With PBEsol, we obtain for β-cristobalite SiO2 (I-42d, tetragonal) a transverse speed of sound in a polycrystal of 3.572 km/s and an elastic Debye temperature of 465.6 K. As measured, SiO2 (amorphous, fused quartz) has a transverse speed of sound of 3764 m/s. As measured, SiO2 (hexagonal, P3121) has a Debye temperature of 602 K (from elastic constants, from elastic data).
Calculations on tetragonal Ti2Li (I4/mmm, tetragonal) with PBEsol yield a density of 3.202 g/cm³, a mean distance to the nearest neighbour of 2.731 Å, a lattice constant a of 2.754 Å, a lattice constant c of 14.04 Å and a mean distance from the Li site to its 12 nearest neighbours of 3.062 Å.
Calculations on ε-FeSi (P213) (at 8 GPa) with PBEsol (remark: without LO-TO splitting) yield a highest zone-center phonon of 504 cm-1. In the lab, FeSi (cubic B20, P213) at ambient pressure shows a highest zone-centre phonon of 436 cm⁻¹ (Raman scattering).
With PBEsol, we obtain for rock-salt SrO (Fm-3m, cubic) a density of 5.085 g/cm³, a mean distance to the nearest neighbour of 2.567 Å, a lattice constant a of 5.134 Å and a mean distance from the O site to its 6 nearest neighbours of 2.567 Å. Experimentally, SrO (Fm-3m) has a density of 5.1 g/cm³ (cubic, 298 K) and a = 5.14 Å.